First-principles data

According to MACE-MPA-0 (machine-learned potential), a (100)-oriented surface of Cu2ThSi2 in P4/nmm, no. 129 (8.2 Å film) has a surface energy per unit area of 1.26 J/m². According to DFT-PBE, a (100)-oriented surface of TaSiAs in P4/nmm, no. 129 (8.8 Å film) has a near-Fermi-level density of states (DOS, window half-width ≈ 0.2 eV) of 0.504 states/eV per atom. According to PET-OMAD-S (machine-learned potential), a (001)-oriented surface of YGe3 in Cmcm, no. 63 (7.8 Å film) has a surface energy per unit area of 1.08 J/m². According to DFT-PBEsol, a (100) film of Ca3Hg2 (about 8 Å thick, with Mg for the outermost Hg) has an average distance from each atom to its closest neighbor of 3.149 angstrom, a z_max − z_min of the atomic positions of 6.703 angstrom and a shortest interatomic distance between a substituted site and the remainder of the film of 3.144 angstrom. At the DFT-PBEsol level, a Ga-on-Al substitution (next to 6 Al, 2 Cu, 2 Mo and 2 Ta) in Al5CuMoTa in P4/mmm, no. 123 (1 in 20) shows a ΔE_sub of 0.13 eV. At the DFT-PBEsol level, a (001)-oriented surface of MoSi2-type CuHf2 in I4/mmm, no. 139 (11.2 Å film) shows a calculated Eg of 0.00 eV. At the DFT-PBEsol level, a (100)-oriented surface of anatase HfO2 (7.9 Å film) shows a CBM depth below vacuum of 2.59 eV. As measured, HfO2 (phase not stated) has an electron affinity of 2.7 eV. According to PET-MAD-S 1.6 (machine-learned potential), In3PAsSb in Cm, no. 8 has a VRH shear modulus G of 24.39 GPa, an E_VRH of 63.51 GPa, a Poisson's ratio (Voigt–Reuss–Hill average) of 0.302, a calculated Vickers hardness (empirical relation) of 3.682 GPa, a speed of sound (longitudinal, polycrystalline) of 4.000 km/s and a transverse wave speed cT in a polycrystalline solid of 2.129 km/s. At the DFT-PBE level, neutral interstitial H in ordered Si0.5Ge0.5 in P1, no. 1 (32-atom cell) shows a calculated max. energy gap near EF of 0.281 eV and a calculated E_LUMO − E_HOMO of 0.000 eV. In the lab, Si0.5Ge0.5 (alloy, amorphous) shows an optical gap of 1.43 eV (film, hydrogenated a-Si,Ge:H, about 50 at.% Ge, magnetron sputtered, Tauc plot). At the DFT-PBE level, MgSrO4 in P21/c, no. 14 (remark: doubtful: it includes the strain energy of another functional's geometry) shows a ΔHf of -1.75 eV per atom. According to DFT-PBE, a (11-20)-oriented surface of Si2CGe in P3m1, no. 156 (8.7 Å film) (remark: doubtful) has a near-Fermi-level density of states (DOS, window half-width ≈ 0.2 eV) of 0.153 states/eV per atom. According to DFT (r2SCAN), In2SbGa6Al3P12 in C2, no. 5 (remark: doubtful: the gap is so narrow that the bands may be crossed or inverted) has a calculated Eg of 0.02 eV. According to hybrid DFT (HSE06), LiSbSeS in Pm, no. 6 (remark: doubtful: it includes the strain energy of another functional's geometry) has a formation energy referenced to the P21/m phases of LiSbS2 and LiSbSe2 of 7.839 meV per atom. At the DFT (LDA) level, tetragonal scheelite KO4I shows a calculated minimum vertical band gap of 2.505 eV. According to DFT-PBEsol, ordered Mg0.5Zn0.5O in P4/mmm, no. 123 has a ΔHf of -2.11 eV per atom. According to PBE0@PBE, a (010)-oriented surface of β-LiAsSe2 (10.8 Å film) has a calculated Eg of 2.09 eV. Experimentally, bulk LiAsSe2 (Cc) has a band gap of 1.06 eV (powder). According to DFT (r2SCAN), a Zr-on-Ga substitution in corundum-type Ga2O3 (25% Zr) has a length of lattice vector a of 5.168 angstrom, a c of 14.61 angstrom, a mean dopant-site bond length (CN = 6) of 2.146 angstrom and an atomic volume change ΔΩ/Ω0 of 15.94 %. According to PET-MAD-S 1.6 (machine-learned potential), a (110)-oriented surface of tetragonal zircon VBiO4 (10.3 Å film) has a surface energy per unit area of 0.57 J/m². At the DFT-PBEsol level, ordered Mg0.5Cd0.5B2H8 in Cmm2, no. 35 shows a ΔHf of -0.10 eV per atom. At the MACE-MPA-0 (machine-learned potential) level, IrScSi3 in I4mm, no. 107 shows a VRH shear modulus G of 39.23 GPa, an E_VRH of 107.4 GPa, a second-order elastic constant C11 of 161.0 GPa, a second-order elastic constant C12 of 101.2 GPa, a second-order elastic constant C13 of 117.6 GPa and a second-order elastic constant C33 of 278.9 GPa. According to PET-OMat-S+D3(BJ) (machine-learned potential), CdHg5S6 in P31m has a VRH shear modulus G of 15.30 GPa, an E_VRH of 42.07 GPa, a frequency of the highest optical mode at Γ in the computed cell of 284.8 cm⁻¹, a formation energy referenced to the P63mc phases of CdS and HgS of 1.503 meV per atom, a Poisson's ratio (Voigt–Reuss–Hill average) of 0.375 and a speed of sound (longitudinal, polycrystalline) of 3.304 km/s. At the AM05 level, Hg2MnS3 in I-4m2, no. 119 shows a maximum spin magnetic moment on a single atom of 4.208 Bohr magnetons. According to PBE0@PBE, a (11-20)-oriented surface of ordered Mg0.5Zn0.5Te in P3m1, no. 156 (6.7 Å film) has a calculated Eg of 3.74 eV. According to LAK, a neutral vacancy on the Ti sublattice (site 3 of 3) in Ti5HfN6 in P2/m, no. 10 (24-atom cell) has a near-Fermi-level density of states (DOS, window half-width ≈ 0.4 eV) of 0.349 states/eV per atom. According to DFT (LDA), a sheet of VSn2SSe5 in Cm (2 layers) (remark: doubtful) has an electron work function of 5.92 eV. At the MACE-MPA-0 (machine-learned potential) level, a neutral Co-on-Ce antisite defect in Co2CeSi2 in I4/mmm, no. 139 (25-atom cell, from the pure elements) shows an E_f of 3.84 eV. At the MACE-MPA-0+D3(BJ) (machine-learned potential) level, a neutral vacancy on the Se sublattice (site 2 of 2) in SnSSe in P3m1, no. 156 (24-atom cell, from the pure elements) shows an E_f of 1.38 eV. According to PET-OMat-S (machine-learned potential), SiGe5C6 in P31m, no. 157 has a VRH shear modulus G of 147.2 GPa, an E_VRH of 341.3 GPa, a frequency of the highest optical mode at Γ in the computed cell of 757.0 cm⁻¹, a formation energy referenced to the P63mc phases of SiC and GeC of 2.095 meV per atom, a Poisson's ratio (Voigt–Reuss–Hill average) of 0.159 and a calculated Vickers hardness (empirical relation) of 22.23 GPa. According to SevenNet-0 (machine-learned potential), the (11-20) surface of Ta2BP in R-3m (6.7 Å film) has a surface energy per unit area of 2.41 J/m². According to DFT-PBE, a (11-20)-oriented surface of AgLaO2 in R-3m, no. 166 (3.8 Å film) has an ionization energy of 4.74 eV. At the DFT-PBE level, the (010) surface of Ca2WN2 in C2/m (10.3 Å film) shows a near-Fermi-level density of states (DOS, window half-width ≈ 0.2 eV) of 0.463 states/eV per atom. At the DFT-PBE level, a (10-10)-cut slab of PtSb (about 11 Å thick) shows a near-Fermi-level density of states (DOS, window half-width ≈ 0.2 eV) of 0.459 states/eV per atom.